First-principles data

LiCoAlF₆ [P4₂nm] / HSE06 / calculated band gap 5.29 eV
Ba₄CoTi₂O₁₀ [Cmce] / r2SCAN+U / magnetisation 0.047 T
RbGa₇ [R-3m] / r2SCAN / volume 22.5 Å³ per atom [experiment: volume 22.46 Å³/atom (diffraction)]
YbPtAl [Pnma] / r2SCAN / mean Bader basin volume (Yb) 15.6 Å³ / mean Bader basin volume (Pt) 33.1 Å³ / mean Bader basin volume (Al) 9.3 Å³
Na₂NbO₂(AsO₄) [C2/c] / r2SCAN+SOC / valence spin splitting 0.00 meV / valence spin splitting coefficient α 0.00 eV Å / conduction spin splitting 0.00 meV / conduction spin splitting coefficient α 0.00 eV Å
Ti₄TaAl₅ [P4/mmm] / r2SCAN / states at the Fermi level 0.70 per eV per atom
Sr₃Au₂Zn₃ [Cmcm] / r2SCAN / plasma frequency 3.19 eV / rms Fermi velocity 4.04 ×10⁵ m/s / resistivity times mean free path 22.0 ×10⁻¹⁶ Ω m² / lowest plasma frequency 2.21 eV / highest plasma frequency 3.92 eV / resistivity times mean free path along best axis 14.8 ×10⁻¹⁶ Ω m²
NbCuGeSi [P4/nmm] / r2SCAN / electrons per atom (filled shells, Ge 4p) 3.0 / band centre from the Fermi level (filled shells, Ge 4p) -4.07 eV / electrons per atom (filled shells, Si 3p) 2.7 / band centre from the Fermi level (filled shells, Si 3p) -4.39 eV